Computed values

## Ti2GaB [P63/mmc]
PBEsol results
DOS within ~0.2 eV of E_F: 0.659 states/eV per atom

## PtNi3Pb2Si2 [Pm]
SevenNet-l3i5 (machine-learned potential) results
remark: without LO-TO splitting
highest Γ-point phonon frequency: 404 cm-1

## Sm2Co12Ni9B6 [Fm-3m]
PBE results
mean atomic volume: 11 Å³/atom

## KH [Fm-3m]
SevenNet-0 (machine-learned potential) results
mean atomic volume: 23 Å³/atom
expt.: volume = 23.15 Å³/atom (diffraction)

## La3ReO8 [Cmcm], uniaxial ε_[100] = +1%, ε_⊥ = 0
PBEsol results
average nearest-neighbor distance: 2.080 Å
shortest Re–X distance (X in the first shell): 1.842 Å
first-shell Re bond distance (max.): 1.949 Å

## ordered PbSe0.25Te0.75 [R-3m], ε_biax = +2.4% in the (0001) plane, all other strains zero
LDA results
theoretical E_g: 0.4 eV

## Zn2GeP2Br2 [C2]
PET-OMat-S+D3(BJ) (machine-learned potential) results
polycrystalline shear modulus in the Voigt-Reuss-Hill approximation: 18.03 GPa
Young's modulus E in the Hill approximation: 44.81 GPa
Poisson's ratio (Hill): 0.243
polycrystalline longitudinal elastic wave velocity v_l: 3.529 km s⁻¹
polycrystalline shear wave velocity: 2.056 km s⁻¹
Debye temperature (elastic): 236.6 K

## Li2GeMoS6 [R-3]
PET-MAD-S 1.6 (machine-learned potential) results
polycrystalline shear modulus in the Voigt-Reuss-Hill approximation: 29.92 GPa
Young's modulus E in the Hill approximation: 76.50 GPa
elastic constant C11: 93.14 GPa
elastic constant C12: 26.01 GPa
elastic constant C13: 42.69 GPa
elastic constant C33: 118.1 GPa